DFT results

* Cu<sub>2</sub>SiS<sub>3</sub> in Imm2: PET-MAD-S 1.6 (machine-learned potential) configurational energy (Cc ordering taken as zero) 8.089 meV/atom
* Al<sub>6</sub>P<sub>2</sub>AsSb<sub>3</sub> in P3m1: TASK (remark: doubtful) electron effective mass m* 0.38 m_e
* Y8AlSb3Te4 in R-3m: GAM density of states within about 0.4 eV of the Fermi energy 0.366 states/eV per atom
* delta′-Ti<sub>2</sub>N, ε = +2.4% along [001], all other strain components zero: rSCAN density of states within about 0.2 eV of the Fermi energy 0.408 states/eV per atom
* ZnSb<sub>2</sub>Te in R3m: PBE0 theoretical min. direct gap 0.869 eV
* C15 Ni<sub>2</sub>La in Fd-3m: AM05 atomic volume 15.7 Å³ per atom; vs measured: volume 16.56 Å³/atom (diffraction)
* Ba-Al-In compound Ba<sub>3</sub>Al<sub>2</sub>In<sub>4</sub> in C2/m: DFT-LDA density of states within about 0.2 eV of the Fermi energy 0.532 states/eV per atom
* Pd6SbTe2 in I4mm: DFT-LDA (remark: doubtful: it includes the strain energy of another functional's geometry) formation enthalpy -0.35 eV per atom
* Pb6Cd4Se4TeS5 in Pm: TASK electron effective mass m* 0.21 m_e
* Co-Ga compound Co<sub>3</sub>Ga in Pm-3m, +2% biaxial strain parallel to (001), zero out-of-plane strain: GGA-PBEsol theoretical bandgap energy 0.00 eV
* chromium titanium niobium nitride (Cr<sub>2</sub>TiNbN<sub>4</sub>) in Cm: PET-OMat-S (machine-learned potential) (remark: without LO-TO splitting) highest optical phonon frequency at Γ 611 cm-1
* niobium chromium molybdenum boride (Nb<sub>4</sub>CrMoB<sub>4</sub>) in P4/m: MACE-MPA-0 (machine-learned potential) atomic volume 11.9 Å³ per atom
* S in P21/c, -3.6% biaxial strain in the (100) plane, other dimensions held: rev-vdW-DF2 theoretical bandgap energy 1.97 eV; vs measured: unstrained S (Fddd): band gap 2.65 eV (298 K)
* titanium indium arsenide (Ti<sub>4</sub>InAs<sub>3</sub>) in P6<sub>3</sub>/mmc, (11-20) biaxial strain, ε = +2%: GGA-PBEsol atomic volume 18.2 Å³ per atom
* Ta3Ag2 in I4/mmm: r²SCAN theoretical bandgap energy 0.00 eV
* calcium cadmium oxide (Ca<sub>3</sub>CdO) in Pm-3m: GGA-PBEsol (remark: doubtful) Voigt–Reuss–Hill shear modulus 32.46 GPa, aggregate Young's modulus Y (VRH) 80.22 GPa, single-crystal elastic constant C11 78.34 GPa, single-crystal elastic constant C12 36.70 GPa, VRH Poisson's ratio 0.236, polycrystalline longitudinal elastic wave velocity v<sub>l</sub> 5.056 km s⁻¹
* magnesium cadmium mercury telluride (Mg<sub>2</sub>Cd<sub>2</sub>HgTe<sub>5</sub>) in Cm, (001) biaxial strain, ε = +2%: GGA-PBEsol direction-averaged hole mass m<sub>h</sub> (harmonic mean) 0.218 m_e, strain energy per atom 3.798 meV/atom, average in-plane stress (σ<sub>xx</sub> + σ<sub>yy</sub>)/2 (tensile > 0) 0.917 GPa
* Ir-In compound IrIn<sub>4</sub> in Im-3m, at the lattice parameters of FeIn<sub>4</sub>: GGA-PBEsol density of states within about 0.2 eV of the Fermi energy 0.740 states/eV per atom
* Ta-Pt-Pd compound Ta<sub>4</sub>Pt<sub>5</sub>Pd in P4/mmm, uniaxially strained by +3% along [100]: GGA-PBEsol density of states within about 0.2 eV of the Fermi energy 0.709 states/eV per atom, uniaxial tensile stress (negative in compression) 7.951 GPa
* InS in Pnnm, +3% uniaxial strain along [100], other dimensions held: HSE electron effective mass m* 0.61 m_e; vs measured: unstrained InS (orthorhombic, Pnnm): electron mass 0.4 m_e
* Ca-Au-Al compound Ca<sub>2</sub>Au<sub>5</sub>Al<sub>2</sub> in P4/mmm, (100) biaxial strain, ε = -0.5%: SevenNet-l3i5 (machine-learned potential) strain energy per atom 0.180 meV/atom, average in-plane stress (σ<sub>xx</sub> + σ<sub>yy</sub>)/2 (tensile > 0) -0.288 GPa
* Co-Zn-Pd compound CoZn<sub>6</sub>Pd in P4/mmm, pressurized to 10 GPa: r²SCAN relative volume change -6.123 %
* WNbTaHfC<sub>4</sub> in Cm, uniaxially strained by -1% along [001]: r²SCAN maximum distance from Ta to its first-shell neighbors 2.246 angstrom, average transverse strain 0.238 %
* CsNaBr2 in P4/nmm, +1.5% biaxial strain in the (001) plane, other dimensions held: N12-SX theoretical min. direct gap 5.123 eV
* WVCN in P3m1, uniaxially strained by +1.6% along [1-100]: GGA-PBEsol atomic volume 9.6 Å³ per atom
* Ti<sub>2</sub>SiBiTe<sub>2</sub> in P-4m2: PET-OMat-S (machine-learned potential) (remark: doubtful: it includes the strain energy of another functional's geometry) formation enthalpy -0.30 eV per atom
* Sc2PdSb3 in P-4m2, -1.5% biaxial strain in the (001) plane: r²SCAN unit-cell parameter a 3.866 angstrom, unit-cell parameter c 9.002 angstrom, D<sub>calc</sub> 6.933 g/cc, average nearest-neighbour interatomic distance 2.898 angstrom, shortest Sb–X distance (X in the first shell) 2.733 angstrom, maximum distance from Sb to its first-shell neighbors 3.376 angstrom
* W-Co-Ni compound WCo<sub>2</sub>Ni in I-4m2: SevenNet-l3i5 (machine-learned potential) bulk modulus B<sub>0</sub> 272 GPa
* C<sub>4</sub>Cl<sub>3</sub>CoO<sub>4</sub>Ge in R3, pressurized to 1 GPa: r2SCAN+D3(BJ) wavenumber of the lowest-lying optical phonon at the Brillouin zone centre (negative if imaginary) 66.78 cm-1
* C<sub>5</sub>H<sub>13</sub>O<sub>3</sub>P in P2<sub>1</sub>/c, pressurized to 2 GPa: rMS-RPBEl (remark: doubtful) electron effective mass m* 3.17 m_e
* orthorhombic TaLaO<sub>4</sub>: r²SCAN (remark: doubtful) direction-averaged hole mass m<sub>h</sub> (harmonic mean) 2.546 m_e
* zinc manganese titanium oxide (ZnMn<sub>2</sub>TiO<sub>6</sub>) in R3: GGA-PBEsol net magnetization 0.20 Bohr magnetons per atom